Calculated properties

| compound | symmetry | case | theory | remark | result | experiment |
|---|---|---|---|---|---|---|
| InGa4P2As3 | Imm2 | -3% uniaxial strain along [010], other dimensions held | SG4 | - | hole mass (harmonic mean over directions) 0.295 m_e | - |
| Mg$_3$Hg$_3$Se$_5$Te | P3m1, no. 156 | - | r²SCAN | - | lowest optical phonon at the zone centre (negative if imaginary) 16.16 cm⁻¹ | - |
| Ti4PtS10 | C2/m | on the lattice of Sn4PtS10 | rev-vdW-DF2 | doubtful | electron effective mass 1.67 electron masses | - |
| In$_4$BPAs$_4$ | Imm2, no. 44 | - | TPSS | doubtful: it includes the strain energy of another functional's geometry | formation energy 0.0 eV per atom | - |
| Sr$_3$LaRuZnO$_8$ | Amm2, no. 38 | under biaxial strain of -1.6% in the (100) plane | GGA-PBEsol | - | largest spin moment on one atom 1.398 μB; energy relative to the unstrained cell 5.169 meV/atom; mean in-plane stress, positive in tension -3.712 GPa | - |
| magnesium pyrovanadate | P$\bar{1}$, no. 2 | -0.5% strain applied along the [010] axis | GGA-PBEsol | - | electron effective mass 5.42 electron masses | - |
| CsHgNO$_3$Cl$_2$ | P6$_3$/mmc, no. 194 | - | optB88-vdW | - | calculated smallest direct gap 3.080 eV | band gap 3.1 eV |
| Pb$_3$Cd$_2$Te$_5$ | R$\bar{3}$m, no. 166 | - | PET-MAD-S 1.6 (machine-learned potential) | - | formation energy -0.5 eV per atom | - |
| MgAg$_2$SiS$_2$TeSe | Cc, no. 9 | - | TM | - | calculated band gap 0.5 eV | - |
| NiCo$_6$Ge | P$\bar{6}$m2, no. 187 | - | vdW-DF2 | - | density of states within about 0.2 eV of the Fermi level 1.304 states/eV per atom; spin polarisation near the Fermi level -71.89 %; largest spin moment on one atom 1.506 μB | - |
| TaNbVWTe8 | Cm | +4.5% biaxial strain in the (100) plane | DFT-LDA | - | density of states within about 0.4 eV of the Fermi level 0.652 states/eV per atom; spin polarisation near the Fermi level -8.28 %; largest spin moment on one atom 1.289 μB | - |
| C$_7$H$_5$NS$_5$ | P$\bar{1}$, no. 2 | -0.5% strain applied along the [100] axis | HSE06+D3(BJ) | - | calculated band gap 1.7 eV | - |